Simulation summary

PBE0@PBE gives diamond (C) a theoretical minimum direct band gap of 7.609 eV. As measured, it has a smallest direct gap of 7.3 eV (diamond, Γ25'v to Γ15c). PW91 gives a sheet of MoS2 (+3% uniaxial strain along a shortest lattice vector, other dimensions held) (remark: doubtful: the k-points may have missed a band edge, or a crossing of bands) a theoretical minimum direct band gap of 1.518 eV. GW (G0W0 from PBE) gives K3Bi (Fm-3m) (at 2 GPa) a theoretical minimum direct band gap of 1.384 eV. HSE06 predicts that SrCaPbTiO6 (I-4) has a theoretical minimum direct band gap of 3.214 eV. HSE06 predicts that Hg2Mg3S4Se (R3m) has a theoretical minimum direct band gap of 1.117 eV. LDA gives GaN (F-43m) (on the lattice of FeN) a theoretical minimum direct band gap of 3.157 eV. As measured, unstrained GaN (P63mc) has a band gap of 3.42 eV (direct). HSE06@PBE gives ordered Hf0.25Zr0.75O2 (Amm2) (ε = +2.25% along [010], all other strain components zero) a theoretical minimum direct band gap of 6.104 eV. MS2 predicts that antifluorite Na2Se (-1% uniaxial deformation along [001]) has a theoretical minimum direct band gap of 2.667 eV. HSE06 predicts that rhombohedral BiFeO3 (R3c) (P = 1.5 GPa) has a theoretical minimum direct band gap of 3.291 eV and a maximum site-projected spin moment of 4.126 μ_B. In the lab, BiFeO3 (rhombohedrally distorted perovskite, R3c) at ambient pressure shows an ordered moment of 4.11 μB (single crystal, for Fe). rSCAN gives ordered Ge1.5Sn1.5N4 (P-6) a theoretical minimum direct band gap of 1.199 eV. GW (G0W0 from PBE) gives ordered Hf0.75Ti0.25S2 (P-4m2) a theoretical minimum direct band gap of 1.064 eV. HSE06 gives Si3GeSn2 (Imm2) (remark: doubtful: the step to a band edge, which was taken from another method's bands, may not hold here) a theoretical minimum direct band gap of 0.841 eV. PBE0@PBE predicts that Li2TaNbO6 (Pmm2) has a theoretical minimum direct band gap of 4.649 eV. PBE0 gives rutile SnO2 (P42/mnm) (-3% biaxial strain in the (001) plane) a theoretical minimum direct band gap of 3.401 eV. Experimentally, unstrained SnO2 (tetragonal, P42/mnm) has a band gap of 3.6 eV. HSE06@PBE predicts that K2O6IBr (Cm) has a theoretical minimum direct band gap of 3.405 eV. PBEsol predicts that GaAl6Sb7 (I-4m2) has a theoretical minimum direct band gap of 0.910 eV. HSE06@PBE gives Ge3SSeTe (P3m1) (ε_biax = -1.5% in the (11-20) plane) a theoretical minimum direct band gap of 0.817 eV. GW (G0W0 from PBE) predicts that ZrCoBi (F-43m) has a theoretical minimum direct band gap of 1.790 eV. GW (G0W0 from PBE) predicts that 2H-AlN (+2.25% [0001]/[1-100] shear strain) has a theoretical minimum direct band gap of 5.763 eV. In experiments on unstrained AlN (wurtzite, P63mc), the band gap is 6.23 eV. MS2 predicts that cubic perovskite PbTiO3 (P = 16 GPa) has a theoretical minimum direct band gap of 1.772 eV. HSE06@PBE predicts that Sr2HfZrO6 (P4/mbm) (ε_biax = -2.4% in the (001) plane) has a theoretical minimum direct band gap of 5.742 eV. LDA gives NiPS3 (C2/m) (ε = +1% along [100], all other strain components zero) (remark: doubtful: the gap is so narrow that the bands may be crossed or inverted) a theoretical minimum direct band gap of 0.391 eV. Experiment gives NiPS3 (C2/m) an optical gap of 1.8 eV (roughly, the onset of absorption above weak d–d peaks, between 10 and 400 K, by spectroscopic ellipsometry, on a single crystal). TPSS gives LaTaO4 (P2/c) a theoretical minimum direct band gap of 4.381 eV. mBJ predicts that Sr2ScNbO6 (P4/mmm) has a theoretical minimum direct band gap of 1.807 eV. PBE0 gives HfSiO4 (Cmmm) a theoretical minimum direct band gap of 4.247 eV. HSE06+D3(BJ) gives ZnGeCS (Pmm2) a theoretical minimum direct band gap of 1.796 eV. PW91 predicts that CaPdBr6 (R-3) has a theoretical minimum direct band gap of 0.754 eV. HSE06@PBE gives CdZn2S3 (P3m1) (+1.5% uniaxial deformation along [11-20]) a theoretical minimum direct band gap of 2.340 eV. PBEsol gives InB2AlP4 (Amm2) (-1% uniaxial deformation along [001]) a theoretical minimum direct band gap of 0.281 eV. HSE06@PBE predicts that Ag2TaNbO6 (Fm-3m) has a theoretical minimum direct band gap of 3.567 eV. vdW-DF2 predicts that SnSi2O6 (C222) has a theoretical minimum direct band gap of 3.206 eV. PBE gives ordered CuBr0.5I0.5 (Pmc2_1) (fixed Cu2ClI cell) a theoretical minimum direct band gap of 0.919 eV.